{"compound": "Sn3RbCs2I9", "space_group": "P-3m1", "method": "DFT-LDA", "atomic volume [Å^3/atom]": 44.3}
{"compound": "Sn2CGe", "space_group": "P-4m2", "method": "PBE+D3(BJ)+SOC", "atomic volume [Å^3/atom]": 22.0}
{"compound": "Al6Fe2Dy3", "space_group": "Pmmn", "method": "DFT (PBE)", "atomic volume [Å^3/atom]": 18.9}
{"compound": "Al3AsSb2", "space_group": "P-4m2", "system": "uniaxial [001] strain of +1.5%", "method": "PET-OMat-S (machine-learned potential)", "atomic volume [Å^3/atom]": 28.0}
{"compound": "ZrPbO3", "space_group": "Amm2", "system": "(001) in-plane biaxial strain of -0.8%", "experiment": "unstrained ZrPbO3 (Amm2): volume 14.36 Å³/atom (diffraction)", "method": "LAK", "atomic volume [Å^3/atom]": 15.0}
{"compound": "Ti2HfN3", "space_group": "P-3m1", "method": "PET-MAD-S 1.6 (machine-learned potential)", "atomic volume [Å^3/atom]": 10.3}
{"compound": "Na4Au3", "space_group": "Cmmm", "system": "+0.5% biaxial strain in the (001) plane", "method": "DFT (PBEsol)", "atomic volume [Å^3/atom]": 20.3}
{"compound": "ordered Hg0.5Zn0.5Se0.25Te0.75", "space_group": "Pm", "system": "(001) in-plane biaxial strain of +1%", "method": "PET-OMAD-S (machine-learned potential)", "atomic volume [Å^3/atom]": 30.0}
{"compound": "Al3Nb2Ti3", "space_group": "P63/mcm", "system": "(10-10) in-plane biaxial strain of -0.75%", "method": "DFT (PBEsol)", "atomic volume [Å^3/atom]": 16.8}
{"compound": "Si7C", "space_group": "Amm2", "method": "DFT (PBE)", "atomic volume [Å^3/atom]": 17.7}
{"compound": "Al4Ga4N5P3", "space_group": "Pm", "system": "uniaxial [001] strain of -1.5%", "method": "DFT (PBE)", "atomic volume [Å^3/atom]": 14.3}
{"compound": "Ta2ZrC3", "space_group": "P-3m1", "system": "(0001) in-plane biaxial strain of +3.6%", "method": "DFT (r2SCAN)", "atomic volume [Å^3/atom]": 12.3}
{"compound": "PbBaGe2O6", "space_group": "P4/mmm", "method": "r²SCAN+rVV10", "atomic volume [Å^3/atom]": 11.6}
{"compound": "WTi", "space_group": "Pm-3m", "system": "uniaxial [111] strain of -1.2%", "method": "RPBE", "atomic volume [Å^3/atom]": 16.3}
{"compound": "Sr3AsSb", "space_group": "Pm-3m", "method": "BLYP", "atomic volume [Å^3/atom]": 41.4}
{"compound": "In2PSb", "space_group": "R3m", "method": "DFT (PBEsol)", "atomic volume [Å^3/atom]": 29.7}
{"compound": "Sn4GeSi3", "space_group": "Pmm2", "method": "PET-OMat-S (machine-learned potential)", "atomic volume [Å^3/atom]": 28.3}
{"compound": "Hf2Pb3C3Sn2", "space_group": "R3m", "system": "at 4 GPa", "method": "PET-OMAD-S (machine-learned potential)", "atomic volume [Å^3/atom]": 19.9}
{"compound": "ZnCdSSe", "space_group": "Pm", "system": "-2% uniaxial strain along [010]", "method": "Stillinger-Weber (force field)", "atomic volume [Å^3/atom]": 23.5}
{"compound": "Ba2TiSi2O8", "space_group": "P4bm", "system": "-2.25% biaxial strain in the (100) plane", "experiment": "unstrained Ba2TiSi2O8 (P4bm): volume 14.57 Å³/atom (diffraction)", "method": "rigid-ion Morse (force field)", "atomic volume [Å^3/atom]": 14.3}
{"compound": "columbite TiO2", "system": "(010) in-plane biaxial strain of -3%", "experiment": "unstrained TiO2 (P42/mnm): volume 10.39 Å³/atom (diffraction)", "method": "vdW-DF-cx", "atomic volume [Å^3/atom]": 9.9}
{"compound": "Sn3CuO4", "space_group": "Fmm2", "method": "rev-vdW-DF2", "atomic volume [Å^3/atom]": 17.4}
{"compound": "ordered Ga0.5Al1.5O3", "space_group": "R-3", "system": "uniaxial [11-20] strain of -1%", "method": "PET-OMAD-S (machine-learned potential)", "atomic volume [Å^3/atom]": 8.8}
{"compound": "HfSiCSn", "space_group": "Pmm2", "method": "DFT (PBE)", "atomic volume [Å^3/atom]": 18.5}
{"compound": "HfSiC2", "space_group": "P3m1", "system": "uniaxial [0001] strain of +1%", "method": "AM05", "atomic volume [Å^3/atom]": 13.0}
{"compound": "Fe", "space_group": "Fm-3m", "experiment": "volume 11.58 Å³/atom (diffraction)", "method": "CHGNet 0.3.0 (machine-learned potential)", "atomic volume [Å^3/atom]": 10.7}
{"compound": "HfCo2Si2", "space_group": "I4/mmm", "method": "MS2", "atomic volume [Å^3/atom]": 12.9}
{"compound": "Pb3NaCs2I9", "space_group": "P-3m1", "method": "DFT (PBE)", "atomic volume [Å^3/atom]": 51.9}
{"compound": "FeCo", "space_group": "Pm-3m", "experiment": "volume 11.66 Å³/atom (diffraction)", "method": "DFT (r2SCAN)", "atomic volume [Å^3/atom]": 11.4}
{"compound": "Al2Sc3InN6", "space_group": "P3m1", "method": "DFT (PBEsol)", "atomic volume [Å^3/atom]": 13.2}
{"compound": "B2 NiGa", "space_group": "Pm-3m", "experiment": "volume 12.09 Å³/atom (diffraction)", "method": "PET-OMat-S (machine-learned potential)", "atomic volume [Å^3/atom]": 12.4}
{"compound": "ordered Zn0.5Hg0.5Se0.5Te0.5", "space_group": "P3m1", "method": "PET-MAD-S 1.6 (machine-learned potential)", "atomic volume [Å^3/atom]": 29.0}